DFT results

## magnesiochromite (MgCr2O4)
r²SCAN results
tensile strain at the peak stress: 28 %
ideal tensile strength along a cube axis: 41.7 GPa

## RaMn2As2 [I4/mmm]
HSE06 results
theoretical least direct gap: 1.39 eV

## V2Mo2C3 [C2/m], (2 0 1) face
r²SCAN results
surface energy: 2.31 J/m2

## YAsTe [Pnma]
r2SCAN, averaged at 300 K results
mean hole mass: 0.36 mₑ

## CdBe2Se3 [Cc]
GW (G₀W₀@HSE06) results
theoretical band gap: 3.97 eV

## MnSiB [P21/m], (0 1 1) face
r²SCAN results
work function: 4.91 eV

## natroxalate (Na2C2O4)
r2SCAN+rVV10 results
formation energy: -1.68 eV/atom
expt.: formation enthalpy = -1318 kJ/mol (298 K)

## WCo7 [P-6m2]
r²SCAN results
shear modulus: 98 GPa
Young's modulus: 257 GPa

## Sr2Ru3O10 [P-1]
r²SCAN results
bulk modulus: 76 GPa

## wurtzite-stannite Li2CdGeS4
r2SCAN+rVV10 results
density: 3.23 g/cm³
energy above competing phases: -11 meV/atom
cohesive energy: 3.60 eV/atom

## Fe7Co2 [P-3m1]
r²SCAN results
shear modulus: 99 GPa
Young's modulus: 255 GPa

## Fe4Ni5 [I4/mmm], (0 0 1) face
r²SCAN results
work function: 4.44 eV

## Al2SnGeS6 [Fdd2], (0 0 1) face
r2SCAN+rVV10 results
remark: may be polar
surface energy: 0.46 J/m2

## Rb2LiRuH6 [P-3m1]
HSE06 results
theoretical band gap: 2.39 eV

## NaSi2O4(OH) [C2/m]
diffusion Monte Carlo on cohesion (with LDA's fixed nodes) results
cohesive energy by diffusion Monte Carlo: 5.51 eV per atom

## Ho3Fe2Ge4 [C2/m], (1 0 0) face
r²SCAN results
surface energy: 1.32 J/m2

## Pr5Co19B6 [P6/mmm]
r2SCAN+DMFT at 600 K with a fixed double counting, paramagnetic results
remark: 4f levels left out; 4f moments left out
paramagnet's gap by DMFT: 0.0 eV
instantaneous local moment by DMFT: 1.607 μB
lasting local moment by DMFT: 0.91 μB

## Mg2CdZn2Te5 [I-4m2], (1 0 1) face
r2SCAN+rVV10 results
surface energy: 0.49 J/m2

## ZrMnSi2 [Pbam]
r²SCAN results
density: 5.65 g/cm³
energy above competing phases: 8 meV/atom
cohesive energy: 5.21 eV/atom
states at Fermi level: 0.34 per eV per atom

## Ti2Fe4Al3 [R-3m], j: 0.95, double counting: fixed, bands: r2scan, kelvin: 600
r2SCAN+DMFT at 600 K with J = 0.95 eV and a fixed double counting, paramagnetic results
paramagnet's gap by DMFT: 0.0 eV
mass enhancement by DMFT: 1.40
electronic heat capacity coefficient γ by DMFT, per formula unit: 28.1 mJ/(mol K²)
paramagnet's largest lasting local moment along one axis by DMFT: 0.50 μB
largest instantaneous local moment along one axis by DMFT: 1.72 μB

## Ho2CTe [P63/mmc], (10-10) face
r2SCAN+rVV10 results
work function: 3.97 eV

## CdSc2O4 [Fd-3m]
r²SCAN results
bulk modulus: 156 GPa

## PbB2Se4 [P21/c]
HSE06+D3 results
theoretical least direct gap: 1.99 eV
density: 6.24 g/cm³
energy above competing phases: 6 meV/atom

## C4N4S3 [Pbcn]
HSE06 results
theoretical least direct gap: 3.64 eV

## half-Heusler LiMgSb
the RPA on a second structure type (on r2SCAN's orbitals) results
relative energy of the ZrBeSi-type form by the RPA: 162 meV per atom
absolute RPA energy difference from the ZrBeSi-type form: 162 meV per atom

## Zn2Sn2Sb3P [C2]
r2SCAN+rVV10 results
shear modulus: 30 GPa
Young's modulus: 77 GPa

## Cd2SiTe4 [I-42m], temperature: 300, doping: 20
a constant relaxation time in r2SCAN with spin-orbit coupling results
Seebeck coefficient with 10²⁰ electrons per cm³ at 300 K from the bands alone: -167 μV/K
Seebeck coefficient with 10²⁰ holes per cm³ at 300 K from the bands alone: 174 μV/K

## TaRu2 [Pnma]
r²SCAN results
bulk modulus: 280 GPa

## Ce3CoGe3 [Imm2]
r²SCAN results
net magnetic moment: 0.39 μB/atom

## hexagonal BaAl2O4 [P63]
HSE06 results
theoretical band gap: 5.80 eV
expt.: optical gap = 6.5 eV (roughly, at 10 K, by ultraviolet excitation spectroscopy, on a powder)

## MnCo2Ga4 [R-3m], (01-12) face
r²SCAN results
surface energy: 1.54 J/m2

## Sr3SnS4 [Pmmm]
AFQMC on cohesion (with the RPA's size correction) results
cohesive energy by AFQMC: 4.53 eV per atom
share of the cohesive energy that comes from correlation: 33 %